Al substituting for Cd in Cs3CdBr5 (I4/mcm) (1 in 4) was studied in PBEsol+D3(BJ), where its calculated maximum bandgap in the neighbourhood of the Fermi energy equals 2.631 eV and its calculated energy gap between occupied and unoccupied states equals 0.062 eV. Within HSE06, Sn-site As (As(Sn)) in stannite-type Cu2CdSnS4 (1 in 4) (remark: doubtful: a missing or small moment may come from starting with too little spin, or none) is found to have a calculated maximum bandgap in the neighbourhood of the Fermi energy of 0.536 eV and a calculated energy gap between occupied and unoccupied states of 0.000 eV. Experiment gives undoped Cu2CdSnS4 (I-42m) a band gap of 1.45 eV. Neutral Al on the Pt site (Al(Pt)) in CoPt2Al intermetallic (P4/mmm) (32-atom cell, from the pure elements) was studied in LDA (remark: doubtful: it includes the strain energy of another functional's geometry), where its formation energy equals -0.51 eV. Within r2SCAN, the (100) surface plane of BaZn2AlSn intermetallic (I4mm) (6.9 Å film) is found to have a work function of 3.57 eV. Within HISS, the barium cobalt fluoride BaCo2F6 (P-31m) is found to have a calculated bandgap of 6.47 eV. The (001) surface plane of zirconium nickel phosphide ZrNi4P2 (P42/mnm) (7.1 Å film) was studied in r2SCAN+rVV10 (remark: doubtful: it includes the strain energy of another functional's geometry), where its specific surface energy equals 2.41 J/m^2. Within mBEEF, the (11-20) surface of AgCu3Al3 (R3m) (6.9 Å film) (remark: doubtful: it includes the strain energy of another functional's geometry) is found to have a specific surface energy of 1.03 J/m^2. Within MS0, CrIr2Rh intermetallic (I-4m2) is found to have a density of states N(E) averaged over approximately E_F ± 0.2 eV of 0.756 states/eV per atom, an average Fermi velocity of 4.457 10⁵ m/s, an electron spin polarization in an energy window around E_F of 21.72 % and a maximum local spin moment of 1.918 μ_B. Within HSE06, a neutral I vacancy (V(I)) (site 2 of 3) in copper iodide CuI3 (P-1) (32-atom cell, Cu-rich) (remark: doubtful: it includes the strain energy of another functional's geometry) is found to have a formation energy of -0.15 eV. a DyCuOSe(101) slab (P4/nmm) (3.5 Å film) was studied in PBEsol (remark: not the ground state), where its specific surface energy equals 0.62 J/m^2. Within r2SCAN, the zirconium nickel palladium antimonide Zr4Ni7PdSb4 (P-6m2) (close pair) is found to have a minimum Pd–Pd separation of 2.697 Å. Within LDA, Zn2SbPI2 (Pm) is found to have a mixing energy relative to ZnSbI and ZnPI in the Cmcm structure of 13.51 meV atom⁻¹. Within r2SCAN+rVV10, TaTiMo2Al12 intermetallic (I4/mmm) is found to have a density of states N(E) averaged over approximately E_F ± 0.4 eV of 0.343 states/eV per atom. Within r2SCAN, a tetragonal rutile VO2(100) slab (6.8 Å film) is found to have a density of states N(E) averaged over approximately E_F ± 0.2 eV of 0.364 states/eV per atom, an electron spin polarization in an energy window around E_F of 100 % and a maximum local spin moment of 1.575 μ_B. A (001) thin film of AgBS2 (about 9 Å thick (on the ordered crystal's own axes), with Se for the outermost S) was studied in PBEsol, where its average distance from each atom to its closest neighbor equals 2.006 Å, its thickness excluding van der Waals radii equals 8.912 Å and its d_NN between a substituted site and the rest of the film equals 1.879 Å. Si-site vanadium in hexagonal WSi2 (P6222) (1 in 18) was studied in vdW-DF-cx (remark: doubtful: the moment doesn't fit the electron count, so bands are partly filled on this k-mesh), where its net spin magnetic moment per cell equals 0.831 μ_B and its maximum local spin moment equals 0.643 μ_B. The (11-20) surface of ZnHfN2 (R-3m) (5.0 Å film) was studied in HSE06, where its electron affinity equals 2.40 eV. Within r2SCAN, a neutral Pb vacancy (site 1 of 4) in Pb3SSe2 (P-1) (24-atom cell, from the pure elements) is found to have a formation energy of 2.54 eV. TaPtCuZn intermetallic (F-43m) was studied in PBEsol, where its E_f equals -0.31 eV/atom. B-site C (C(B)) in scandium rhodium copper boride Sc2Rh5CuB2 (P4/mbm) (1 in 8) was studied in optB88-vdW, where its density of states N(E) averaged over approximately E_F ± 0.4 eV equals 0.485 states/eV per atom. Fe9Al7In5 intermetallic (P1) was studied in HSE06 (remark: doubtful: it includes the strain energy of another functional's geometry), where its E_f equals 0.02 eV/atom. The (100) surface plane of magnesium lanthanum nitride MgLa2N2 (I4/mmm) (9.3 Å film) was studied in r2SCAN, where its average distance from each atom to its closest neighbor equals 2.288 Å, its slab thickness between the outermost nuclei equals 7.437 Å and its minimum atomic pair distance r_min equals 2.175 Å. Within HSE06, Al-site Ga (Ga(Al)) (site 1 of 3) in MgLa2Zn3Al4 intermetallic (C222) (1 in 12) is found to have an energy of substitution of -0.09 eV. A neutral O vacancy in NpOSe (P4/nmm) (24-atom cell) was studied in PBEsol+SOC, where its density of states N(E) averaged over approximately E_F ± 0.4 eV equals 1.561 states/eV per atom, its net spin magnetic moment per cell equals 23.08 μ_B, its maximum local spin moment equals 2.965 μ_B and its maximum absolute m_orb over all atomic sites equals 2.492 μ_B. O-site P (P(O)) (site 4 of 4) in BaH2O7Cl2 (C2/c) (1 in 14) was studied in HSE06, where its cell length a equals 13.71 Å, its b equals 8.697 Å, its lattice parameter c equals 9.440 Å, its avg. dopant–NN distance equals 2.134 Å and its lattice volume change on a per-atom basis equals 15.45 %. Within GAM, neutral Ti on the Cu site (Ti(Cu)) (next to 4 Co, 4 Cu and 6 Ti) in Ti4CoCu3 intermetallic (I4mm) (32-atom cell, from the pure elements) (remark: doubtful: it includes the strain energy of another functional's geometry) is found to have a formation energy of 0.97 eV. Within DSH, a neutral Au vacancy (V(Au)) in sodium gold oxide NaAuO2 (Cmcm) (48-atom cell) (remark: doubtful) is found to have a calculated maximum bandgap in the neighbourhood of the Fermi energy of 1.438 eV. The (100) surface plane of rhodium arsenide RhAs (Pnma) (5.6 Å film) was studied in HSE06 (remark: doubtful: it includes the strain energy of another functional's geometry), where its specific surface energy equals 1.66 J/m^2. NbVIr6 intermetallic (P-6m2) was studied in AM05, where its E_f equals -0.53 eV/atom. Within r2SCAN, the (001) surface plane of Nb6Mo5Al intermetallic (Immm) (6.8 Å film) is found to have an average distance from each atom to its closest neighbor of 2.722 Å, a slab thickness between the outermost nuclei of 4.537 Å and a minimum atomic pair distance r_min of 2.656 Å. Within PBEsol, a neutral Co vacancy (V(Co)) in Na5Co2S4Br (I4mm) (36-atom cell) (remark: doubtful: the moment doesn't fit the electron count, so bands are partly filled on this k-mesh) is found to have a net spin magnetic moment per cell of 3.704 μ_B and a maximum local spin moment of 2.010 μ_B. Within TM, a neutral Se vacancy (V(Se)) (site 2 of 3) in tantalum palladium selenide Ta2PdSe6 (C2/m) (27-atom cell, from the pure elements) (remark: doubtful: it includes the strain energy of another functional's geometry) is found to have a formation energy of 2.42 eV.